DFT-PBEsol predicts that BaCa₂S₃ (Immm) has a V/N of 27 A^3/atom. DFT-PBEsol predicts that ErAuCu4 (F-43m) (-2.4% biaxial strain in the (001) plane) has a V/N of 14 A^3/atom. DFT-PBEsol gives SrCaO₂ (I4₁/amd) a V/N of 15 A^3/atom. LDA+SOC gives BiCuSeO (P4/nmm) (at a pressure of 3 GPa) a V/N of 16 A^3/atom. DFT-PBEsol predicts that BeHgCdSe₃ (Imm2) has a V/N of 24 A^3/atom. r2SCAN+D3(BJ)-ATM predicts that CClF₃ (Cmc2₁) (at a pressure of 4 GPa) has a V/N of 13 A^3/atom. vdW-DF3-opt1 predicts that Hf5Cr (Cmmm) has a V/N of 20 A^3/atom. r2SCAN+rVV10 gives Ti₃S₄Se₂ (P3m1) a V/N of 20 A^3/atom. DFT (LDA) predicts that ZrIr₂Zn (P4/mmm) ((110) plane strained biaxially by -0.75%) has a V/N of 15 A^3/atom. HSE12s gives BaAlIn₂Ge (Imm2) a V/N of 27 A^3/atom. DFT-r2SCAN gives La₂PtSi₃ (Pmm2) a V/N of 22 A^3/atom. DFT-r2SCAN gives Al3InNPAs2 (Amm2) a V/N of 20 A^3/atom. PET-MAD-S 1.6 (machine-learned potential) predicts that Rb₂NaInF₆ (I4/m) ((110) plane strained biaxially by +2.4%) has a V/N of 17 A^3/atom. vdW-DF3-opt2 predicts that CdTi₂Mo (P4/mmm) has a V/N of 17 A^3/atom. PET-OMat-S (machine-learned potential) predicts that CdSn₂Te₂Se (C2) has a V/N of 30 A^3/atom. PET-OMAD-S+D3(BJ) (machine-learned potential) gives zinc-blende CdTe (F4̄3m) ((110) plane strained biaxially by -2%) a V/N of 32 A^3/atom. In experiments on unstrained CdTe (F-43m), the volume is 34.01 Å³/atom (diffraction). PET-OMAD-S (machine-learned potential) gives Sr₂AuSb (P4/mmm) a V/N of 29 A^3/atom. HSE12s gives TaNbPt3 (Cmcm) a V/N of 16 A^3/atom. DFT (LDA) predicts that Cu₂ZnTiS₄ (I4̄2m) has a V/N of 18 A^3/atom. PET-OMat-S (machine-learned potential) predicts that face-centered cubic Au (+0.75% uniaxial strain parallel to [111]) has a V/N of 18 A^3/atom. When unstrained Au (Fm-3m) is measured, the volume is 16.88 Å³/atom (293 K, diffraction). DFT (LDA) gives PdNiGe (P4/nmm) (-1% uniaxial strain along [001]) a V/N of 13 A^3/atom. DFT-PBEsol gives Ga2Al3P2Sb3 (R3m) (at 1.5 GPa) a V/N of 25 A^3/atom. PET-OMAD-S+D3(BJ) (machine-learned potential) gives LiScBr₄ (P2/m) a V/N of 25 A^3/atom. rVV10 gives AuCl (Cmme) a V/N of 25 A^3/atom. DFT-PBEsol predicts that Cs₂MgGeCl₆ (Fm3̄m) has a V/N of 27 A^3/atom. DFT-HSE06 gives BaGaSi (P6̄m2) a V/N of 27 A^3/atom. mBEEF gives Co4RuWSi4 (Cmmm) a V/N of 12 A^3/atom. MS-PBEl gives B2 CoAl a V/N of 11 A^3/atom. rVV10 gives TiSnS2Se2 (P1) (remark: doubtful: it relaxed to a cell whose proportions differ from the given one's by over 8%) a V/N of 24 A^3/atom. DFT-r2SCAN predicts that K₂Na₂GeO₄ (C2/m) has a V/N of 14 A^3/atom. MACE-MPA-0 (machine-learned potential) predicts that FeTl₃ (P4₂/mnm) has a V/N of 25 A^3/atom. EAM (force field) predicts that Co2Ag3 (R-3m) has a V/N of 15 A^3/atom.